Calculations on a two-dimensional structure of Ge2 Sc2 Se5 [P-3m1, no. 164] (thickness of 2 layers) with rev-vdW-DF2 yield an avg. NN distance rNN of 2.720 Å, a thickness between the outermost atoms of 28.69 Å and a mean layer spacing of 15.88 Å. With PBE+D3(BJ), we obtain for a two-dimensional structure of Mo1 Se1 Te1 [R3m, no. 160] (1-layer) (remark: doubtful) an E_vac − E_CBM of 4.10 eV. With HSE06, we obtain for a two-dimensional structure of Pt1 Se1 Te1 (remark: doubtful) a valence band maximum below the vacuum level of 5.22 eV. Calculations on Co1 Si1 Ti1 [P-62m, no. 189] with PBE yield a ρ of 5.758 g/cc, an avg. NN distance rNN of 2.415 Å, a unit cell dimension a of 6.024 Å, a unit-cell parameter c of 3.713 Å and an average distance from Si to its 9 nearest neighbors of 2.478 Å. With r2SCAN, we obtain for Ba1 Sr1 Te6 Ti2 [P-6m2, no. 187] a ρ of 5.628 g/cc, an avg. NN distance rNN of 2.983 Å, a unit cell dimension a of 7.645 Å, a unit-cell parameter c of 6.333 Å, an average distance from Ba to its 12 nearest neighbors of 3.823 Å and an average distance from Sr to its 12 nearest neighbors of 3.820 Å. With PBEsol, we obtain for Ge1 Si8 Sn3 [P31m, no. 157] an average volume per atom of 23.5 Å^3/atom. Calculations on Cd3 Pb1 S2 Se2 [I4/mmm, no. 139] with PBEsol yield an average volume per atom of 22.5 Å^3/atom. Calculations on Sn2Si9Ge [Fmm2] with r2SCAN yield a formation energy per atom of 0.18 eV atom⁻¹. Calculations on LaSiGeTaO8 [I-4m2] with PBEsol yield a ρ of 6.204 g/cc, an avg. NN distance rNN of 1.792 Å, a unit cell dimension a of 6.929 Å, a unit-cell parameter c of 6.116 Å, an average distance from Si to its 4 nearest neighbors of 1.665 Å and an average distance from Ge to its 4 nearest neighbors of 1.752 Å. Calculations on Sn2SiGe3 [P3m1] with PBEsol yield a unit cell dimension a of 4.196 Å and a unit-cell parameter c of 10.27 Å. Calculations on the (001) surface plane of α-molybdenum disilicide (thickness t = 7.8 Å) with PET-MAD-S 1.6 (machine-learned potential) yield a surface energy per unit area of 2.08 J/m2. With PBE+D3(BJ), we obtain for a sheet of Hf2ZrSe6 [C2/m] (1 layer) a cleavage energy of 0.43 J/m2. With r2SCAN, we obtain for the (110) surface of ScAlN2 [P4/mmm] (19.3 Å film) a surface energy per unit area of 1.11 J/m2. Calculations on Bi_Sn in antiperovskite Sr3SnO [Pm-3m, no. 221] (1-in-7 replacement) with PBEsol yield a ΔE_sub of -0.13 eV. With PBE, we obtain for the (001) surface plane of yttrium niobate [P2/c, no. 13] (thickness t = 7.9 Å) (remark: doubtful: it includes the strain energy of another functional's geometry) a surface energy per unit area of 0.80 J/m2. With r2SCAN, we obtain for Al2 As1 Sb1 [R3m, no. 160] (remark: doubtful: it includes the strain energy of another functional's geometry) a formation energy per atom of -0.40 eV atom⁻¹. With MACE-MPA-0 (machine-learned potential), we obtain for neutral Si_Ge (next to 3 Si and 1 Sn) in Ge2 Si2 Sn1 [Cm, no. 8] (30-atom cell, μi = μi(pure element)) a defect formation enthalpy ΔHf of 0.04 eV. With r2SCAN+SOC, we obtain for a two-dimensional structure of Pt1 Se4 Sn1 [P2/m, no. 10] (thickness of 2 layers) an E_vac − E_CBM of 4.79 eV. Calculations on the (11-20) surface plane of δ-tungsten mononitride [P-6m2, no. 187] (thickness t = 5.7 Å) with PBE yield a surface energy per unit area of 1.67 J/m2. Calculations on the (100) surface plane of Ge1 O4 Si1 [Pmn21, no. 31] (thickness t = 4.1 Å) with SevenNet-l3i5 (machine-learned potential) yield a surface energy per unit area of 1.86 J/m2. With r2SCAN+D4, we obtain for a film with its surfaces parallel to the (100) planes of Au3 K2 (ca. 7 Å thick, outermost gold exchanged for silver) a calculated VBM–CBM gap of 0.00 eV. With PBE, we obtain for Nb1 S1 Se1 [R3m, no. 160] (remark: doubtful) an electronic density of states near the Fermi level (within about 0.4 eV) of 0.693 states/eV per atom. With LDA, we obtain for P_Se in 1T-SnSSe (+0.75% (0001) epitaxial strain, dopant fraction 1/9) (remark: doubtful) a cell spin magnetic moment of 0.379 Bohr magnetons and a maximum local spin moment of 0.173 Bohr magnetons. Calculations on the (010) surface plane of Si3 Sn1 [Fmm2, no. 42] (19.3 Å thick hydrogen-passivated film) with PET-MAD-S 1.6 (machine-learned potential) yield an E_surf with the bulk solid and H2 molecules as reference states of 0.385 J/m2. Calculations on the (100) surface plane of O6 Sr2 Ti1 Zr1 [I4/m, no. 87] (thickness t = 11.1 Å) with HSE06+D3(BJ) yield an E_vac − E_CBM of 2.43 eV. Calculations on the (110) surface plane of zinc blende ZnSe (thickness t = 8.0 Å) with HSE06@PBE yield an E_vac − E_CBM of 3.51 eV. Experimentally, it has an electron affinity of 4.12 eV ((110) face, photoemission ionisation energy minus band gap). Calculations on Pb_Ga (site 1 of 3) in Al1 As4 Ga3 [Cm, no. 8] (1-in-12 replacement) with PBE yield a unit cell dimension a of 15.20 Å, a lattice parameter b of 4.108 Å, a unit-cell parameter c of 7.109 Å, a mean dopant-site bond length (CN = 4) of 2.741 Å and a relative change in volume per atom of 2.713 %. Calculations on PbSO3 [P21/m] with LDA yield a calculated min. direct gap of 3.073 eV. Calculations on a neutral Fe vacancy (next to 2 Co and 6 Fe) in Fe7Co [Im-3m] (32-atom cell) with PBE yield a mean outward NN displacement Δr around the defect of -0.075 Å and a largest displacement of a host atom of 0.086 Å. Calculations on the (010) surface of Pd3P [Pnma] (11.1 Å film) with PW91 yield a calculated VBM–CBM gap of 0.00 eV. In the lab, bulk Pd3P (Fe3C type, oP16, Pnma) shows a band gap of 0 eV (a metal, no gap). With PBEsol, we obtain for Ni2 Se2 Tl1 [I4/mmm, no. 139] an average volume per atom of 19.1 Å^3/atom. When it is measured, the volume is 20.04 Å³/atom (diffraction). With PBE, we obtain for a (100) film of AgIn (about 7 Å thick (on the ordered crystal's own axes), with Ga for the outermost In) an avg. NN distance rNN of 2.934 Å, a thickness between the outermost atoms of 4.813 Å and a distance from a substituted site to the nearest host atom in the film of 2.998 Å.